First-principles data

Li3NbO4 (lithium orthoniobate) (P4122) by r²SCAN -> mean atomic volume 9.3 A^3/atom [observed: Li3NbO4 (C2/m): volume = 9.39 Å³/atom (20 K, diffraction)]
Sc3Sn4B (P-1) by r²SCAN -> mean atomic volume 21.4 A^3/atom
CaMg2Ga2N4 (Cm) by r²SCAN -> mean atomic volume 12.5 A^3/atom
NbMn2AlC2 (P63/mmc) by PBEsol -> mean atomic volume 11.1 A^3/atom
Al2SnO5 (P2/m) by r²SCAN -> mean atomic volume 10.9 A^3/atom
NiHf(BO3)2 (R-3) by r²SCAN+U -> mean atomic volume 9.7 A^3/atom
WSe5 (P1) by r²SCAN+rVV10 -> mean atomic volume 24.1 A^3/atom
V12Ni3Ga4N4S (R3) by r²SCAN -> mean atomic volume 11.2 A^3/atom
TiMn7Ni8As8 (F-43m) by r²SCAN -> mean atomic volume 14.8 A^3/atom
Zn4As2Se (C2) by r²SCAN+rVV10 -> mean atomic volume 20.8 A^3/atom
Y2GeTe4 (P1) by r²SCAN+rVV10 -> mean atomic volume 32.5 A^3/atom
Ti5Co2B12 (Immm) by r²SCAN -> mean atomic volume 8.3 A^3/atom